Computed values

With HSE06, we obtain for HfSnO4 [Cmmm] a K0 of 221 GPa. Calculations on 9R-ZnS [R3m] with Stillinger-Weber (force field) yield a K0 of 80 GPa. As measured, ZnS (sphalerite, F-43m) has a bulk modulus of 76.5 GPa. With HISS, we obtain for tetragonal NbO2 (niobium(IV) oxide) [I41/amd, #141] a K0 of 225 GPa. Measurements on NbO2 (tetragonal, I41/a) find a bulk modulus of 235.8 GPa (298 K, adiabatic, Hill average from single-crystal constants, ultrasonic pulse). With r²SCAN, we obtain for tetragonal CaCoPtSi2 [I-4m2, #119] a K0 of 118 GPa. Calculations on rhombohedral Au3Ca2Ga [R-3m, #166] (on the lattice of Ca2Pd3Ga) with PBEsol yield a K0 of 137 GPa. With HSE06, we obtain for cubic Cu4IrW [F-43m, #216] a K0 of 236 GPa. With r²SCAN, we obtain for La2NiPtGa4Al8 [I4/mmm] a K0 of 100 GPa. With PET-OMat-S (machine-learned potential), we obtain for Ba2IrCuAl4 [Amm2] a K0 of 50 GPa. With PET-OMat-S (machine-learned potential), we obtain for hexagonal Ni7Pd2 [P-62m, #189] a K0 of 183 GPa. Calculations on orthorhombic Pt2Zr [Immm, #71] with SevenNet-0 (machine-learned potential) yield a K0 of 168 GPa. With PET-OMat-S (machine-learned potential), we obtain for HfCoNi4 [F-43m] a K0 of 184 GPa. With HSE06+D3, we obtain for BSeS [P-1] a K0 of 10 GPa. With r2SCAN+D3(BJ), we obtain for cubic SiF4 (silicon(IV) fluoride) [I-43m, #217] a K0 of 10 GPa. With PET-OMat-S (machine-learned potential), we obtain for tetragonal Cu2ZnZr5 [I4/mmm, #139] a K0 of 97 GPa. With PBEsol, we obtain for cubic CoF3 (cobaltic fluoride) [Pm-3m, #221] a K0 of 88 GPa. With r²SCAN, we obtain for orthorhombic AsBiTe [Pnma, #62] a K0 of 21 GPa. With PBEsol, we obtain for tetragonal Li2MgPbS4 [I-42m, #121] a K0 of 39 GPa. Calculations on cubic AlFeHfRh [F-43m, #216] with MACE-MPA-0 (machine-learned potential) yield a K0 of 179 GPa. With PET-OMat-S (machine-learned potential), we obtain for trigonal AlIn7N4P4 [P3m1, #156] a K0 of 80 GPa. Calculations on monoclinic MoP2 (molybdenum diphosphide) [C2/m, #12] with r²SCAN yield a K0 of 186 GPa. Experimentally, MoP2 (Cmc21) has a bulk modulus of 238 GPa (equation-of-state fit to compression data). With r²SCAN, we obtain for orthorhombic FeNi4V [Cmmm, #65] (remark: doubtful) a K0 of 203 GPa. With MACE-MPA-0 (machine-learned potential), we obtain for tetragonal Ag4Al2La [I4/mmm, #139] a K0 of 79 GPa. With PBEsol, we obtain for ScMn2 [Fd-3m] a K0 of 186 GPa. Calculations on tetragonal Co3Ni5 [P4/mmm, #123] with EAM (force field) yield a K0 of 180 GPa.